Computed values

Task: estimate the DFT (PBEsol) result for Na3NbS4 in P-43m.
Answer: VRH Poisson's ratio 0.340

Q: What does DFT-LDA give for antifluorite K2O?
A: The VRH Poisson's ratio is 0.315, the longitudinal wave velocity of the polycrystalline aggregate is 4.769 km/s, the polycrystalline transverse sound velocity is 2.479 km/s and the Debye characteristic temperature from elastic data is 306.0 K.

Q: What does r2SCAN meta-GGA give for antifluorite Mg2Sn in Fm-3m?
A: The VRH Poisson's ratio is 0.190, the longitudinal wave velocity of the polycrystalline aggregate is 5.115 km/s, the polycrystalline transverse sound velocity is 3.165 km/s and the Debye characteristic temperature from elastic data is 351.9 K.
Measurements on it find a Debye temperature of 340 K (from elastic constants, from measured elastic constants).

Q: What does DFT (PBEsol) give for cubic BaTiO3 in Pm-3m?
A: The VRH Poisson's ratio is 0.233, the longitudinal wave velocity of the polycrystalline aggregate is 7.390 km/s, the polycrystalline transverse sound velocity is 4.363 km/s and the Debye characteristic temperature from elastic data is 617.7 K.
In experiments on BaTiO3 (P4mm), the Poisson's ratio is 0.325 (298 K), the longitudinal speed of sound is 5.5 km/s and the transverse speed of sound is 3.16 km/s (ceramic, poled, 90° cut to poling axis).

Task: estimate the DFT (PBEsol) result for In4CN3 in Pm-3m (keeping the Hf4CN3 lattice).
Answer: VRH Poisson's ratio 0.295, longitudinal wave velocity of the polycrystalline aggregate 6.883 km/s, polycrystalline transverse sound velocity 3.709 km/s and Debye characteristic temperature from elastic data 545.6 K

Q: What does DFT (PBE) give for TiSiO4 in F-43m?
A: The VRH Poisson's ratio is 0.392, the longitudinal wave velocity of the polycrystalline aggregate is 8.869 km/s, the polycrystalline transverse sound velocity is 3.735 km/s and the Debye characteristic temperature from elastic data is 456.1 K.

Task: estimate the DFT (PBEsol) result for spinel MgRh2O4 in Fd-3m.
Answer: VRH Poisson's ratio 0.375, longitudinal wave velocity of the polycrystalline aggregate 6.315 km/s, polycrystalline transverse sound velocity 2.825 km/s and Debye characteristic temperature from elastic data 425.8 K

Q: What does PBE+U give for LuNiBi in F-43m (on the lattice of LuNiSb)?
A: The VRH Poisson's ratio is 0.273, the longitudinal wave velocity of the polycrystalline aggregate is 3.963 km/s, the polycrystalline transverse sound velocity is 2.216 km/s and the Debye characteristic temperature from elastic data is 269.8 K.

Q: What does DFT (PBE) give for Zn4Se3S in Pm-3m?
A: The VRH Poisson's ratio is 0.299, the longitudinal wave velocity of the polycrystalline aggregate is 4.526 km/s, the polycrystalline transverse sound velocity is 2.424 km/s and the Debye characteristic temperature from elastic data is 303.6 K.

Q: What does DFT-LDA give for B3 ZnO?
A: The VRH Poisson's ratio is 0.380, the longitudinal wave velocity of the polycrystalline aggregate is 6.090 km/s, the polycrystalline transverse sound velocity is 2.676 km/s and the Debye characteristic temperature from elastic data is 399.4 K.
Experimentally, ZnO (P63mc) has a longitudinal speed of sound of 6.33 km/s, a transverse speed of sound of 2945 m/s (single crystal, thickness shear mode) and a Debye temperature of 440 K (calorimetric, adiabatic calorimetry below 20 K). Experimentally, ZnO (zincite, P63mc) has a Poisson's ratio of 0.357 (polycrystal, 298 K, 99% dense, ultrasonic interferometry).

Q: What does DFT (PBEsol) give for alpha-Sn in Fd-3m?
A: The VRH Poisson's ratio is 0.276, the HV (empirical estimate) is 3.379 GPa, the longitudinal wave velocity of the polycrystalline aggregate is 3.569 km/s, the polycrystalline transverse sound velocity is 1.984 km/s and the Debye characteristic temperature from elastic data is 201.8 K.
Experiment gives it a Debye temperature of 210 K (gray). Experiment gives Sn (I41/amd) a Vickers hardness of 5 kgf/mm² (typical value), a longitudinal speed of sound of 3.32 km/s (298 K) and a transverse speed of sound of 1670 m/s, or 1.67 km/s (298 K, rolled). Experiment gives Sn (tetragonal, I41/amd) a Poisson's ratio of 0.33 (298 K).

Task: estimate the DFT (PBE) result for NiIrW2 in Pmmm.
Answer: VRH Poisson's ratio 0.305, longitudinal wave velocity of the polycrystalline aggregate 5.162 km/s, polycrystalline transverse sound velocity 2.733 km/s and Debye characteristic temperature from elastic data 373.9 K